Computed values

Crystal & Symmetry & Case & Method & Remark & Result & experiment \\
\hline
corundum-type indium oxide & No. 167 & +1.2% (0001) biaxial strain & HSE06@PBE & - & theoretical min. direct gap 2.321 eV & unstrained In2O3 (Ia-3): band gap 2.6 eV \\
PbSe (lead selenide) & - & 2D form, keeping the SnSe lattice & WC & - & theoretical min. direct gap 1.235 eV & - \\
rhombohedral ZnGeO$_3$ (zinc metagermanate) & No. 160 & keeping the ZnSiO$_3$ lattice & PBEsol & - & DOS near E$_F$ (about ±0.2 eV) 0.132 states/eV per atom & - \\
In2Ga2SeTe3 & Fmm2 & +5.4% shear strain between [010] and [100] & PBE & - & mean nearest-neighbor separation 2.769 Å; d$_{min}$(Se–first shell) 2.465 Å; first-shell Se bond distance (max.) 2.465 Å & - \\
MgZnCl4 & Cmmm & - & PBE & - & density 2.874 g/cc; mean nearest-neighbor separation 2.457 Å; length of lattice vector a 8.530 Å; b-axis lattice constant 8.586 Å; c 3.652 Å; avg. NN distance at the Cl site (3 neighbors) 2.516 Å & - \\
In3AlSbP3 & Pmm2 & - & PET-MAD-S 1.6 (machine-learned potential) & - & average volume per atom 26.5 Å³/atom & - \\
cubic InTe (indium monotelluride) & No. 225 & (001) plane strained biaxially by +1%, remaining dimensions unchanged & revPBE & - & theoretical energy band gap 0.00 eV & unstrained InTe (tetragonal TlSe-type, I4/mcm): band gap 0.4 eV (77 K, scanning tunnelling spectroscopy) \\
β-antimony trioxide & - & - & SCAN & - & theoretical min. direct gap 2.272 eV & optical gap 3.32 eV (taking the transition as direct, at an unstated temperature, by diffuse reflectance, on a powder) \\
monoclinic Li$_2$Cr$_3$NbO$_8$ & No. 9 & - & PBE+U & - & E$_{form}$ -2.58 eV per atom & - \\
CoCu2 & I4/mmm & +2% biaxial strain in the (110) plane & PBEsol & - & net magnetic moment μ 0.53 μB/atom & - \\
TiZrO4 & Cmmm & - & PW91 & doubtful: it includes the strain energy of another functional's geometry & E$_{form}$ -3.23 eV per atom & TiZrO4 (Pbcn): formation enthalpy -2024.1 kJ/mol (298 K) \\
NaCr2O4 & I41/amd & on the lattice of NaMo2O4 & PBEsol & doubtful: the average over energy may be far from the value at the Fermi level itself, and can even change the other way & DOS near E$_F$ (about ±0.4 eV) 0.562 states/eV per atom & - \\
CrPS4 & C2/m & spins alternating (110) planes & r²SCAN & doubtful: it includes the strain energy of another functional's geometry & E − E(FM start) 34.13 meV per Cr atom & - \\
hexagonal TiAl (titanium aluminide) & No. 187 & - & PBE & - & DOS near E$_F$ (about ±0.2 eV) 1.278 states/eV per atom; avg. Fermi velocity v$_F$ 2.890 10⁵ m/s & - \\
rhombohedral SnBi & No. 166 & - & PBE & - & average volume per atom 30.2 Å³/atom & - \\
InAl3As4 & Cm & +2% uniaxial strain along [001] & PBEsol & - & first-shell In bond distance (max.) 2.627 Å; average lateral strain -0.517 % & - \\
rhombohedral YAlO$_3$ (yttrium orthoaluminate) & No. 167 & +0.5% (0001) biaxial strain & PBEsol & - & theoretical min. direct gap 5.028 eV & - \\
rhombohedral Li$_2$BiNbO$_6$ & No. 146 & -0.5% (0001) biaxial strain & MACE-MPA-0 (machine-learned potential) & - & E$_{strained}$ − E$_{unstrained}$ 0.344 meV atom⁻¹; average in-plane stress (σ$_{xx}$ + σ$_{yy}$)/2 (tensile > 0) -0.957 GPa & - \\
akimotoite (magnesium metasilicate) & - & - & SevenNet-l3i5 (machine-learned potential) & - & E$_{form}$ -2.69 eV per atom & formation enthalpy -1486.6 kJ/mol (ilmenite, 298 K) \\
monoclinic BiSbSeTe$_2$ & No. 12 & ordered, space group C2/m, 67% unlike pairs & LDA & - & E$_{form}$ -0.25 eV per atom & - \\
trigonal ordered ZnSe$_{0.25}$Te$_{0.75}$ & No. 156 & - & PBE & - & bulk elastic modulus 46 GPa & - \\
tetragonal zirconia & - & - & r2SCAN+rVV10 & doubtful: it includes the strain energy of another functional's geometry & total energy relative to the CaF₂-type structure -24.62 meV atom⁻¹ & - \\
rhombohedral TiVO$_3$ & No. 161 & - & PBE+rVV10L & - & highest spin magnetic moment among all atomic sites 1.789 Bohr magnetons & - \\
SiGe & Pnma & +3% uniaxial strain along [010], other dimensions held & GFN1-xTB (tight binding) & - & E$_{strained}$ − E$_{unstrained}$ 8.263 meV atom⁻¹; uniaxial stress (tension positive) 3.693 GPa & - \\
rhombohedral Cr$_2$Te$_3$ (chromium(III) telluride) & No. 148 & +0.5% (11$\bar{2}$0) biaxial strain & PBEsol & - & length of lattice vector a 6.787 Å; c 18.01 Å; density 6.780 g/cc; mean nearest-neighbor separation 2.685 Å; d$_{min}$(Cr–first shell) 2.679 Å; first-shell Cr bond distance (max.) 3.078 Å & unstrained Cr2Te3 (P-31c): density 7 g/cm³ \\
orthorhombic MnPt$_2$Ni$_9$ & No. 65 & - & PBE & - & theoretical energy band gap 0.00 eV & - \\
tetragonal ZrVCN & No. 123 & - & PBEsol & doubtful & θ$_D$^el 784.1 K & - \\
monoclinic LiBiZrTiO$_6$ & No. 8 & - & MACE-MPA-0 (machine-learned potential) & - & average volume per atom 15.4 Å³/atom & - \\
orthorhombic PdNiBi$_2$ & No. 38 & - & PBE & - & length of lattice vector a 4.205 Å; b-axis lattice constant 3.800 Å; c 10.35 Å & - \\
trigonal Ag$_2$InScO$_4$ & No. 164 & (0001) plane strained biaxially by +2%, remaining dimensions unchanged & r2SCAN+rVV10 & - & theoretical energy band gap 1.19 eV & - \\
tetragonal K$_2$NaMnF$_6$ & No. 139 & - & PBE & - & highest spin magnetic moment among all atomic sites 3.602 Bohr magnetons & - \\
orthorhombic ZrVO$_4$ & No. 26 & magnetic ordering: ferromagnetic & HSE03 & - & highest spin magnetic moment among all atomic sites 0.769 Bohr magnetons & - \\